FHf2LiO4 (Cmcm, #63)
functional: HSE
energy of formation: -3.37 eV per atom

As3Hf6Rh7Te4(3-2-12) (R3, #146)
functional: r²SCAN
remark: may be polar
surface energy: 1.44 J/m²

SeSn4Sr3 (I4/mcm, #140)
functional: r²SCAN+rVV10
bulk modulus: 41 GPa

Ni18Pd3Ta7(0 0 1) (P21/m, #11), treated as non-magnetic
functional: r²SCAN
surface energy: 1.72 J/m²

CuMg2Pd (Fm-3m, #225)
functional: r²SCAN
energy of formation: -0.39 eV per atom

IrMgO8SbSnZn(0 1 0) (P212121, #19)
functional: r²SCAN
surface energy: 1.24 J/m²

BaP2Zr (R-3m, #166)
functional: r²SCAN
theoretical band gap: 0.00 eV

ilmenite NiO3Ti(10-14) (R-3, #148), on: cation
functional: r²SCAN+U
adsorption energy of CO on a metal or metalloid ion: -0.64 eV

BeHfN2 (P3m1, #156)
functional: HSE06 with spin-orbit coupling where it matters, at 300 K
density-of-states mass of the holes in HSE06: 0.60 mₑ

AgAu3Pt2(1 0 0) (Amm2, #38), slab: large
functional: the study of adsorption in BEEF-vdW (on RPBE's structures)
spread of the adsorption energy of OH over BEEF-vdW's ensemble: 0.18 eV
spread of the adsorption energy of OOH over BEEF-vdW's ensemble: 0.34 eV
spread of the adsorption energy of OH less that of OOH over BEEF-vdW's ensemble: 0.17 eV

rhombohedral perovskite HgO3Ti (R3c, #161)
functional: r²SCAN
shear modulus: 62 GPa
Young's modulus: 164 GPa

N4NbTa3 (P-62m, #189)
functional: r²SCAN
shear modulus: 195 GPa
Young's modulus: 487 GPa

Cl14Mg9S8 (P-1, #2)
functional: HSE
theoretical least direct gap: 3.34 eV

O2Ti (P41212, #92)
functional: r²SCAN
volume: 12.1 Å³ per atom
observed: O2Ti (P42/mnm): volume 10.39 Å³/atom (diffraction)

double perovskite Ba2O6ScTa
functional: r²SCAN
shear modulus: 103 GPa
Young's modulus: 255 GPa

As4Cd2GeSi (I-4, #82)
functional: r²SCAN+rVV10
shear modulus: 32 GPa
Young's modulus: 84 GPa

La2NaO6Sb (P21/c, #14)
functional: r²SCAN
bulk modulus: 105 GPa

NiRhAl2 (Fm-3m)
functional: r²SCAN+rVV10
net moment: 0.00 μB per atom

Al2Fe3Si4 (Cmcm, #63)
functional: r²SCAN
shear modulus: 125 GPa
Young's modulus: 308 GPa

AsMg2Rb2Sb (P4mm, #99), gap: HSE06, wavelength: 589, thickness: 500
functional: r²SCAN with independent particles and HSE06's gap, at long wavelengths
long-wave refractive index by independent particles: 2.61
long-wave birefringence by independent particles: 0.068

RhSeY2 (R-3m, #166)
functional: r²SCAN
net moment: 0.00 μB per atom

AsBi3O6 (P-1, #2)
functional: r²SCAN
bulk modulus: 24 GPa

WMo3N4 (Cmc21)
functional: r²SCAN
shear modulus: 205 GPa
Young's modulus: 514 GPa

CdBe3Te4 (P-43m), interstitial H
functional: r²SCAN+rVV10, against HSE06's band edges
defect's donor level, below the conduction-band bottom: 1.93 eV
defect's acceptor level, above the valence-band top: 0.71 eV
defect's deepest level, from the nearer band edge: 0.71 eV
formation energy of interstitial H⁺ at the valence-band top: 1.33 eV